Computed values

Calculations on the (010) surface of marcasite-type FeP2 [Pnnm] (14.1 Å film) with DFT-r2SCAN (remark: doubtful) yield an EA of 5.18 eV. With HSE06@PBE, we obtain for CaMgGe(110) surface [F-43m, cubic] (19.2 Å thick film) an EA of 2.76 eV. With DFT-PBE, we obtain for the (11-20) surface of GaAl3PAs3 [R3m] (8.0 Å film) an EA of 4.16 eV. With DFT-PBEsol, we obtain for the (110) surface of Li2GeO3 [Cmc21] (4.8 Å film) an EA of 2.50 eV. With DFT-PBEsol, we obtain for arsenopyrite FeAsS(010) surface (14.0 Å thick film) (remark: doubtful) an EA of 4.74 eV. Calculations on Ga3Al2P2As3(11-20) surface [R3m, rhombohedral] (4.0 Å thick film) with DFT-PBE yield an EA of 3.66 eV. Calculations on the (100) surface of CdSb2 [Pna21] (22.7 Å film) with DFT-PBE yield an EA of 3.73 eV. Calculations on CdSn2Te3(10-10) surface [P-3m1, trigonal] (15.5 Å thick film) with DFT-PBE yield an EA of 4.21 eV. Calculations on SnGe2SeTe2(010) surface [Cm, monoclinic] (6.3 Å thick film) with DFT-PBEsol yield an EA of 4.27 eV. Calculations on ordered AlP0.5Sb0.5(11-20) surface [P3m1, trigonal] (8.2 Å thick film) with DFT-PBEsol yield an EA of 3.92 eV. Calculations on a free-standing 2D crystal of alpha-SnSe (2L) with DFT-PBEsol yield an EA of 3.63 eV. In experiments on SnSe (orthorhombic (GeS-type, Pnma)), the electron affinity is 4.03 eV ((100) face, photoemission plus optical absorption). With DFT-PBE, we obtain for InGa2As2Bi(11-20) surface [P3m1, trigonal] (8.6 Å thick film) an EA of 3.98 eV.